| crystal | symmetry | system | method | remark | volume [Å³/atom] | measured |
|---|---|---|---|---|---|---|
| Mo2W2S7Se | Pm, #6 | -1% biaxial strain in the (001) plane | PBE+D3(BJ) | - | 17.3 | - |
| Cu5Ag3O4 | Cm, #8 | - | PET-MAD-S 1.6+D3(BJ) (machine-learned potential) | - | 14.1 | - |
| GeSnO2 | P21/m, #11 | - | rev-vdW-DF2 | - | 16.4 | - |
| Ba3AsBi | P63/mmc, #194 | - | PBE | - | 44.3 | - |
| AlSc2N3 | P-3m1, #164 | - | r²SCAN | - | 10.4 | - |
| CdS | P63mc | - | LDA | - | 24.1 | CdS (F-43m): volume 24.81 Å³/atom (diffraction) |
| Zr6SiGeO16 | C2, #5 | - | PBE | - | 11.1 | - |
| Ru4Nb2TaTi | Amm2, #38 | at 2 GPa | PBEsol | - | 15.0 | - |
| delta-molybdenum mononitride | P63mc, #186 | -2% biaxial strain in the (0001) plane | PET-OMat-S (machine-learned potential) | - | 9.8 | unstrained MoN (P63mc): volume 10.01 Å³/atom (diffraction) |
| OsMg2H6 | Fm-3m, #225 | +2% biaxial strain in the (111) plane | PBEsol | - | 8.3 | - |
| Pt2Co3Mn3 | P4mm, #99 | - | MACE-MPA-0 (machine-learned potential) | not the ground state | 13.1 | - |
| Ga4B2N3Sb3 | Cm, #8 | - | PBEsol | - | 16.4 | - |
| Zn5CdO6 | Cm, #8 | - | PBE | - | 12.8 | - |
| ZrHfBa2O6 | P4/mmm, #123 | +3% uniaxial strain along [100] | PET-OMat-S (machine-learned potential) | - | 15.2 | - |
| Ba3SrZr2O8 | Amm2 | -1.5% uniaxial strain along [001] | rigid-ion Morse (force field) | - | 16.6 | - |
| cubic indium(III) arsenide | F-43m, #216 | +0.75% biaxial strain in the (110) plane | PBE | - | 29.7 | unstrained InAs (F-43m): volume 27.79 Å³/atom (diffraction) |
| V2HfWO8 | Cmmm, #65 | spins alternating (001) planes | LDA | - | 10.5 | - |
| AlGaIn2S6 | Cm, #8 | - | MACE-MPA-0 (machine-learned potential) | - | 23.2 | - |
| AsTe | Fm-3m, #225 | - | PBEsol | - | 25.0 | - |
| NiCoRu2 | P3m1, #156 | - | MACE-MPA-0 (machine-learned potential) | - | 12.6 | - |
| Pd4Cu3Ag2Ni3 | P3m1, #156 | - | PBEsol | - | 13.2 | - |
| Hg5S3Se2 | R3m | - | Stillinger-Weber (force field) | - | 26.3 | - |
| zinc blende aluminium phosphide | - | +2.4% biaxial strain in the (110) plane | GFN1-xTB (tight binding) | - | 22.2 | - |
| GeSb2S4 | R-3m, #166 | - | r²SCAN+rVV10 | - | 22.6 | - |